Calculated properties

## Cu2InSb2 in P-3m1
HSE06 results
mean atomic volume: 22.3 Å³ per atom

## Ba4PtP in P2/m, +0.5% biaxial strain in the (010) plane
r²SCAN results
mean atomic volume: 49.2 Å³ per atom

## Cu2AlGaSe4 in I-4, #82
LDA results
mean atomic volume: 21.0 Å³ per atom

## wurtzite BP in P63mc, +0.75% biaxial strain in the (11-20) plane
PET-OMAD-S (machine-learned potential) results
mean atomic volume: 11.7 Å³ per atom
measured: unstrained BP (F-43m): volume = 11.77 Å³/atom (diffraction)

## stannite Cu2CdGeTe4, external pressure of 0.5 GPa
r²SCAN+rVV10 results
mean atomic volume: 27.9 Å³ per atom

## In2Al3P2Sb3 in R3m, #160, external pressure of 2 GPa
r²SCAN+SOC results
mean atomic volume: 26.9 Å³ per atom

## KAuSe in Cmcm, #63
HSE12s results
mean atomic volume: 31.4 Å³ per atom
measured: volume = 29.27 Å³/atom (diffraction)

## Be2SnSiAs4 in I-4, #82, under biaxial strain of -1.6% in the (110) plane
vdW-DF-cx results
mean atomic volume: 20.2 Å³ per atom

## SbScF6 in R-3, #148
WC results
mean atomic volume: 15.6 Å³ per atom

## Co2RhAl in P4/mmm, #123
PET-OMat-S (machine-learned potential) results
mean atomic volume: 12.5 Å³ per atom

## Li4CdN2 in R-3m, #166
r²SCAN results
mean atomic volume: 10.9 Å³ per atom

## ordered GaAs0.6Sb0.4 in R3m, #160
HISS results
mean atomic volume: 24.7 Å³ per atom